DFT results

Calculations on Ti4ZnCoN2 (titanium zinc cobalt nitride) [#38] (under biaxial strain of +1.2% in the (010) plane) with PET-OMat-S (machine-learned potential) (remark: without LO-TO splitting) yield a highest zone-center phonon of 599 cm-1.
Calculations on intermetallic TiRuRhMg [#216] (at the lattice parameters of TiRuRhIn) with r2SCAN meta-GGA yield a resistivity at 300 K of 13.3 μΩ cm.
With HSE06 hybrid DFT, we obtain for baddeleyite-type HfO2 a calculated smallest direct gap of 5.740 eV. When it is measured, the smallest direct gap is 5.61 eV (monoclinic, powder, 300 K, diffuse reflectance).
Calculations on HgCuSe2 [P3m1] with r2SCAN meta-GGA yield a formation energy of -0.16 eV/atom.
With r2SCAN meta-GGA, we obtain for AgMnO2 (silver manganese oxide) [#12] (under biaxial strain of +2% in the (100) plane) (remark: not the ground state) a lattice constant a of 5.515 Å, a lattice constant b of 2.954 Å, a lattice constant c of 6.473 Å, a density of 6.364 g/cm³, a mean distance to the nearest neighbour of 1.987 Å and a shortest distance from O to its first shell of neighbours of 1.948 Å.
Calculations on LiGaSe2 (lithium gallium selenide) [#115] with DFT (PBEsol) (remark: without LO-TO splitting) yield a highest zone-center phonon of 377 cm-1.
Calculations on BeZn3S4 (beryllium zinc sulfide) [#160] (+1.6% strain applied along the [1-100] axis) with DFT (PBEsol) yield a static dielectric constant of 8.8.
Calculations on Na2ZnSiS2Se2 [Fmm2] with DFT (PBEsol) (remark: doubtful) yield a hole mass (harmonic mean over directions) of 0.836 m_e.
With HSE06 hybrid DFT, we obtain for MoPt5 [P-62m] a density of states within about 0.2 eV of the Fermi level of 0.872 states/eV per atom.
Calculations on LiTiRhGe (lithium titanium rhodium germanide) [#216] with DFT (PBEsol) yield a Poisson's ratio (Hill average) of 0.287, a longitudinal speed of sound in a polycrystal of 6.024 km/s, a transverse speed of sound in a polycrystal of 3.293 km/s and an elastic Debye temperature of 460.5 K.
Calculations on ordered Fe2Ga2Si0.5Ge0.5 [#12] with r2SCAN meta-GGA (remark: not the ground state) yield a mean distance from Ge to its 6 nearest neighbours of 2.438 Å and a mean distance from Si to its 6 nearest neighbours of 2.387 Å.
Calculations on MgAc2O4 [I4/mmm] with DFT (PBEsol) yield an elastic Debye temperature of 405.6 K.
With r2SCAN+rVV10, we obtain for SnC2O4 [C2/c] a lowest optical phonon at the zone centre (negative if imaginary) of 65.21 cm⁻¹.
With HSE06 hybrid DFT, we obtain for LuSi [Cmcm] (on the lattice of HfSi) a calculated band gap of 0.00 eV. Experiment gives unstrained LuSi (Cmcm) a band gap of 0 eV (metallic, no gap).
Calculations on ordered Hf0.25Zr0.25Ti0.5TaGe [#38] (under 8 GPa pressure) with HSE06 hybrid DFT yield a calculated band gap of 0.00 eV.
Calculations on Ti2FeIr2PdAl2 [P-4m2] (-2% biaxial strain in the (001) plane) with r2SCAN meta-GGA yield a magnetic moment of 0.09 μB/atom.